CdSiP2 (I-42d): calculated and measured properties

Bulk modulus. Calculations give 84.4 GPa with PBE0, 74.5 GPa with B3LYP, 82.2 GPa with PBE+D3, 85.4 GPa with r2SCANh, 91.7 GPa with HSE06+D3, 70.3 GPa with revPBE, 88.1 GPa with DFT (LDA), 74.5 GPa with PET-MAD, Reuss's bound at 300 K, on a structure that the potential relaxed and DFT didn't, 75.7 GPa with optB88-vdW, 89.1 GPa with HSEsol, 83.04 GPa with DFT-r2SCAN, 80.9 GPa with LAK, 82.9 GPa with DFT-PBEsol and 83.4 GPa with DFT-HSE06. Measurements give 97 GPa (chalcopyrite).

Lattice thermal conductivity at 300 K. Calculations give 12.06 W/(m K) with DFT-PBEsol, 12.82 W/(m K) with Boltzmann equation in r2SCAN+rVV10, 12.72 W/(m K) with Boltzmann equation in r2SCAN, 10.71 W/(m K) with PET-OMAD-S (machine-learned potential), 13 W/(m K) with DFT-r2SCAN, 11.78 W/(m K) with PET-OMat-S (machine-learned potential) and 13.77 W/(m K) with Boltzmann equation in the hybrid HSE06, by the Boltzmann equation in HSE06. In the lab it is 13.6 W/(m K) (thermal conductivity, 295 K).

Melting point. Calculations give 1378 K with DFT-r2SCAN. Experiment gives 1390 K, 1120 °C, or 1393 K (chalcopyrite) and 1133 °C, or 1406 K (chalcopyrite, single crystal).